First-principles data

Compound; Space group; Case; experiment; Functional; Remark; Result
Hf2ZrSiO8; Cm; at 10 GPa; -; PBE; -; "unit cell dimension a 14.16 Å; length of lattice vector b 3.187 Å; lattice parameter c 6.144 Å; ρ 7.242 g/cc; average nearest-neighbor distance 1.876 Å; minimum first-shell distance around Si 1.662 Å"
zinc-blende SnC; F-43m; at 12 GPa; -; PBE; -; "unit cell dimension a 4.953 Å; ρ 7.144 g/cc; average nearest-neighbor distance 2.145 Å; minimum first-shell distance around C 2.145 Å; longest C bond length in the first coordination shell 2.145 Å; volumetric strain -7.796 %"
Sr2TiRuO6; I4/m; -; -; PBE; -; "unit cell dimension a 5.570 Å; lattice parameter c 7.889 Å; ρ 5.702 g/cc; average nearest-neighbor distance 2.114 Å"
TiMo2SnSe8; C2/m; -1% uniaxial strain along [001]; -; PBEsol; -; "unit cell dimension a 11.88 Å; length of lattice vector b 6.731 Å; lattice parameter c 7.679 Å; ρ 6.188 g/cc; average nearest-neighbor distance 2.543 Å; minimum first-shell distance around Sn 2.737 Å"
Sn3SeTe2; C2/m; +0.8% uniaxial strain along [010]; -; r2SCAN; -; "unit cell dimension a 7.643 Å; length of lattice vector b 13.40 Å; lattice parameter c 7.644 Å; ρ 6.227 g/cc; average nearest-neighbor distance 3.076 Å; minimum first-shell distance around Sn 3.027 Å"
BiFeS3; R3m; at 8 GPa; -; PBEsol; -; "unit cell dimension a 6.313 Å; lattice parameter c 7.346 Å; ρ 7.093 g/cc; average nearest-neighbor distance 2.262 Å; minimum first-shell distance around Fe 2.165 Å; longest Fe bond length in the first coordination shell 2.294 Å"
Na2H2SbI; Pm; -; -; PBE; -; "unit cell dimension a 5.077 Å; length of lattice vector b 4.161 Å; lattice parameter c 6.859 Å; ρ 3.433 g/cc; average nearest-neighbor distance 2.297 Å; conventional unit cell angle β 97.90 degrees"
SrBaDySbO6; F-43m; -; -; PBE; -; "unit cell dimension a 8.465 Å; ρ 6.627 g/cc; average nearest-neighbor distance 2.227 Å"
CdSnP2; P3m1; +1.5% uniaxial strain along [11-20]; unstrained CdSnP2 (chalcopyrite, I-42d): density = 4.86 g/cm³ (from lattice constants); PBEsol; -; "unit cell dimension a 4.138 Å; lattice parameter c 6.783 Å; ρ 4.782 g/cc; average nearest-neighbor distance 2.502 Å; minimum first-shell distance around Cd 2.487 Å; longest Cd bond length in the first coordination shell 2.634 Å"
SiGe3O8; Immm; -3% biaxial strain in the (001) plane; -; PBEsol; -; "unit cell dimension a 5.504 Å; length of lattice vector b 5.982 Å; lattice parameter c 6.249 Å; ρ 6.036 g/cc; average nearest-neighbor distance 1.791 Å; minimum first-shell distance around O 1.773 Å"
PbSi5Ge6; P3m1; -; -; PBE; -; "unit cell dimension a 4.032 Å; lattice parameter c 20.13 Å; ρ 4.590 g/cc; average nearest-neighbor distance 2.450 Å; minimum first-shell distance around Ge 2.403 Å; longest Ge bond length in the first coordination shell 2.788 Å"
Pt3Pd3Sb2; I-4m2; -; -; PBEsol; -; "unit cell dimension a 3.958 Å; lattice parameter c 16.49 Å; ρ 14.76 g/cc; average nearest-neighbor distance 2.767 Å"
MgCd2ZnTe4; Pm; at 1.5 GPa; -; r2SCAN; -; "unit cell dimension a 7.780 Å; length of lattice vector b 4.486 Å; lattice parameter c 7.794 Å; ρ 5.342 g/cc; average nearest-neighbor distance 2.706 Å; minimum first-shell distance around Zn 2.643 Å"
rock-salt GeTe; -; -; a = 5.986 Å (diffraction), density = 6.16 g/cm³ (cubic, 298 K); PBE; -; "unit cell dimension a 6.000 Å; ρ 6.158 g/cc; average nearest-neighbor distance 3.000 Å"
SnPtS2Se2; Imm2; -; -; PBE; -; "unit cell dimension a 7.409 Å; length of lattice vector b 7.622 Å; lattice parameter c 10.50 Å; ρ 6.001 g/cc; average nearest-neighbor distance 2.491 Å"
Sn2Ge3SeTe4; Cm; -; -; PBEsol; -; "unit cell dimension a 22.25 Å; length of lattice vector b 4.226 Å; lattice parameter c 6.103 Å; ρ 6.282 g/cc; average nearest-neighbor distance 2.814 Å; conventional unit cell angle β 105.7 degrees"
InAlZnO4; R3m; -; -; PBEsol; -; "unit cell dimension a 3.259 Å; lattice parameter c 25.66 Å; ρ 5.725 g/cc; average nearest-neighbor distance 1.948 Å"
Ti2PtPdSi4; Pm; -1.2% biaxial strain in the (100) plane; -; PBE; -; "unit cell dimension a 5.635 Å; length of lattice vector b 3.701 Å; lattice parameter c 6.005 Å; ρ 6.756 g/cc; average nearest-neighbor distance 2.476 Å; minimum first-shell distance around Ti 2.531 Å"
TiWN2; P-6m2; +1% biaxial strain in the (0001) plane; -; PBEsol; -; "unit cell dimension a 2.896 Å; lattice parameter c 5.388 Å; ρ 11.02 g/cc; average nearest-neighbor distance 2.137 Å; minimum first-shell distance around N 2.128 Å; longest N bond length in the first coordination shell 2.167 Å"
Ni; Fm-3m; -; a = 3.514 Å (ccp), density = 8.908 g/cm³ (298 K); PBE; -; "unit cell dimension a 3.517 Å; ρ 8.962 g/cc; average nearest-neighbor distance 2.487 Å"
SnSi3Ge4; Amm2; -; -; PBE; -; "unit cell dimension a 4.061 Å; length of lattice vector b 8.139 Å; lattice parameter c 11.51 Å; ρ 4.310 g/cc; average nearest-neighbor distance 2.451 Å; minimum first-shell distance around Ge 2.401 Å"
Ca2MnP2; Cm; -; -; PBE; -; "unit cell dimension a 20.62 Å; length of lattice vector b 4.147 Å; lattice parameter c 13.61 Å; conventional unit cell angle β 109.5 degrees"
Si3Ge2Sn; P3m1; +2.4% biaxial strain in the (0001) plane; -; PBEsol; -; "unit cell dimension a 4.128 Å; lattice parameter c 9.790 Å; ρ 4.002 g/cc; average nearest-neighbor distance 2.444 Å; minimum first-shell distance around Si 2.403 Å; longest Si bond length in the first coordination shell 2.602 Å"
wilkmanite (Ni3Se4); -; +1.5% biaxial strain in the (010) plane; "Ni3Se4 (C2/m): a = 12.15 Å (powder, diffraction, on the paper's own axes); unstrained Ni3Se4 (wilkmanite, C2/m): density = 6.96 g/cm³ (X-ray density)"; PBE; -; "unit cell dimension a 12.16 Å; length of lattice vector b 3.630 Å; lattice parameter c 6.303 Å; ρ 6.809 g/cc; average nearest-neighbor distance 2.441 Å; minimum first-shell distance around Ni 2.400 Å"
InGa3As4; P1; Cm order with 42% unlike pairs; -; PBEsol; -; "unit cell dimension a 4.075 Å; length of lattice vector b 7.074 Å; lattice parameter c 7.862 Å; ρ 5.339 g/cc; average nearest-neighbor distance 2.482 Å"
Dy2NdFe9Al6; P6/mmm; -; -; PBE; -; "unit cell dimension a 8.928 Å; lattice parameter c 4.077 Å"
BiSbSe2Te; C2/m; -3% uniaxial strain along [001]; -; PBE+D3(BJ); -; "unit cell dimension a 19.62 Å; length of lattice vector b 4.208 Å; lattice parameter c 7.018 Å; ρ 7.133 g/cc; average nearest-neighbor distance 2.877 Å; minimum first-shell distance around Te 3.159 Å"
GaAl2As3; I-4m2; -; -; PBEsol; -; "unit cell dimension a 4.016 Å; lattice parameter c 17.00 Å; ρ 4.220 g/cc; average nearest-neighbor distance 2.457 Å; minimum first-shell distance around Al 2.457 Å; longest Al bond length in the first coordination shell 2.459 Å"
LiNiOS; R3m; at 8 GPa; -; PBEsol; -; "unit cell dimension a 2.982 Å; lattice parameter c 15.79 Å; ρ 4.660 g/cc; average nearest-neighbor distance 2.019 Å; minimum first-shell distance around Ni 2.042 Å; longest Ni bond length in the first coordination shell 2.163 Å"
BaSrGa4Te8; C2; +0.75% uniaxial strain along [001]; -; PBEsol; -; "unit cell dimension a 10.62 Å; length of lattice vector b 8.261 Å; lattice parameter c 10.70 Å; ρ 5.532 g/cc; average nearest-neighbor distance 2.759 Å; minimum first-shell distance around Ga 2.643 Å"
AlBN2; P-6m2; -; -; rev-vdW-DF2; -; "unit cell dimension a 2.875 Å; lattice parameter c 20.78 Å; ρ 2.205 g/cc; average nearest-neighbor distance 1.660 Å"
SrMnO3; Pm-3m; -; a = 3.804 Å (cubic perovskite, powder, diffraction); PBEsol; not the ground state; "unit cell dimension a 3.790 Å; ρ 5.814 g/cc; average nearest-neighbor distance 2.052 Å"